DFT results

GGA-PBEsol predicts that a Zn-for-In substitution in FePd6In in #123 (1 in 4) has a cell length a of 3.887 Å, a lattice constant c of 7.743 Å, an average of the 12 shortest interatomic distances from the doping site of 2.754 Å and a lattice volume change on a per-atom basis of -1.196 %.
HSE predicts that a Sb-for-Si substitution in scheelite-type ZrSiO4 (1 in 8) has a cell length a of 4.795 Å, a lattice constant c of 10.50 Å, an average of the 4 shortest interatomic distances from the doping site of 1.955 Å and a lattice volume change on a per-atom basis of 2.912 %.
r²SCAN predicts that a Ti-for-Ta substitution (next to 10 Co and 2 Rh) in Ta3RhCo8 in #10 (1 in 6) has a cell length a of 5.132 Å, a cell parameter along the b axis of 3.622 Å, a lattice constant c of 8.104 Å, an average of the 12 shortest interatomic distances from the doping site of 2.557 Å and a lattice volume change on a per-atom basis of -0.767 %.
r²SCAN predicts that BaCo2S3 in #63 has a cell length a of 8.612 Å, a cell parameter along the b axis of 11.13 Å and a lattice constant c of 5.270 Å.
r²SCAN gives O substituting for N (site 6 of 8) in HfZr2Ti5N8 in R3m (4.17% O) a cell length a of 3.092 Å, a lattice constant c of 60.47 Å, an average of the 6 shortest interatomic distances from the doping site of 2.299 Å and a lattice volume change on a per-atom basis of 0.165 %.
r²SCAN predicts that Ca2Cu3ZnGe4 in #115 has a cell length a of 4.110 Å and a lattice constant c of 10.42 Å.
r²SCAN predicts that Yb2SnGe2 in #127 has a cell length a of 7.349 Å and a lattice constant c of 4.283 Å. Experiment gives it a = 7.403, c = 4.353 Å (single crystal, single-crystal XRD).
r²SCAN predicts that a Li-for-Ag substitution in YbAg2Si2 in #139 (1 in 10) has a cell length a of 4.146 Å, a lattice constant c of 10.70 Å, an average of the 4 shortest interatomic distances from the doping site of 2.575 Å and a lattice volume change on a per-atom basis of -0.692 %.
GGA-PBEsol gives a (110) film of VRu (about 13 Å thick) a cell length a of 2.971 Å, a cell parameter along the b axis of 4.201 Å, an avg. NN distance rNN of 2.517 Å and a z_max − z_min of the atomic positions of 10.64 Å.
r²SCAN predicts that Au substituting for W in WO3 in P-421m (1 in 8) has a cell length a of 7.586 Å, a lattice constant c of 3.849 Å, an average of the 6 shortest interatomic distances from the doping site of 1.948 Å and a lattice volume change on a per-atom basis of -0.707 %.
r²SCAN gives a Ni-for-Pt substitution in Sc4PtAu2Zn in #166 (1 in 4) a cell length a of 4.724 Å, a lattice constant c of 23.17 Å, an average of the 8 shortest interatomic distances from the doping site of 2.825 Å and a lattice volume change on a per-atom basis of -0.689 %.
r²SCAN gives P substituting for N in Ba4N2FBr in R-3m (1 in 8) a cell length a of 4.138 Å, a lattice constant c of 43.55 Å, an average of the 6 shortest interatomic distances from the doping site of 3.012 Å and a lattice volume change on a per-atom basis of 3.439 %.
HSE predicts that a C-for-N substitution (site 3 of 7) in ScGa3Al3N7 in #8 (1 in 21) has a cell length a of 10.60 Å, a cell parameter along the b axis of 3.192 Å, a lattice constant c of 9.506 Å, an average of the 4 shortest interatomic distances from the doping site of 1.991 Å and a lattice volume change on a per-atom basis of 0.824 %.
r²SCAN gives a Cl-for-Se substitution (site 2 of 5) in Hg2Zn3Se5 in #8 (1 in 15) a cell length a of 13.87 Å, a cell parameter along the b axis of 4.119 Å, a lattice constant c of 10.28 Å, an average of the 4 shortest interatomic distances from the doping site of 2.753 Å and a lattice volume change on a per-atom basis of 1.433 %.
r²SCAN gives a Zr-for-Hf substitution in Hf2TiTaN in #123 (1 in 12) a cell length a of 4.483 Å, a lattice constant c of 4.104 Å, an average of the 2 shortest interatomic distances from the doping site of 2.263 Å and a lattice volume change on a per-atom basis of 0.192 %.
r²SCAN predicts that Mg2Zn6S2Te5I in #8 (far pair) has a cell length a of 14.68 Å, a cell parameter along the b axis of 17.09 Å, a lattice constant c of 8.575 Å and a d_min(I–I) of 7.189 Å.
HSE gives N substituting for O (site 2 of 3) in SrHfV2O8 in C2/m (1 in 32) a cell length a of 8.998 Å, a cell parameter along the b axis of 5.703 Å, a lattice constant c of 7.299 Å, a mean distance between the dopant and the closest atom of 1.727 Å and a lattice volume change on a per-atom basis of 0.545 %.
r²SCAN predicts that Sb substituting for S (site 1 of 2) in KIrS2 in R3m (1 in 14) has a cell length a of 3.728 Å, a lattice constant c of 20.70 Å, an average of the 3 shortest interatomic distances from the doping site of 2.564 Å and a lattice volume change on a per-atom basis of 2.982 %.
r²SCAN gives CaY2ZrO6 in #146 a cell length a of 5.708 Å and a lattice constant c of 14.95 Å.
r²SCAN predicts that CrMn2Al in #123 (remark: doubtful) has a cell length a of 3.107 Å and a lattice constant c of 5.948 Å.
r²SCAN predicts that Zr2PtSi2 in #127 has a cell length a of 6.381 Å and a lattice constant c of 4.130 Å.
HSE predicts that Rb2LiAlH6 in #225 has a cell length a of 8.066 Å, a D_calc of 2.669 g/cc, an avg. NN distance rNN of 2.051 Å and a minimum distance between any two atoms of 1.793 Å.
r²SCAN predicts that Sb substituting for Se in Ag2CdSiS3Se in Cm (1 in 4) has a cell length a of 8.100 Å, a cell parameter along the b axis of 7.832 Å, a lattice constant c of 7.087 Å, a mean distance between the dopant and the closest atom of 2.540 Å and a lattice volume change on a per-atom basis of 0.939 %.
r²SCAN gives a Zn-for-In substitution in chalcopyrite AgInS2 (1 in 8) a cell length a of 5.874 Å, a lattice constant c of 11.19 Å, an average of the 4 shortest interatomic distances from the doping site of 2.335 Å and a lattice volume change on a per-atom basis of -1.988 %.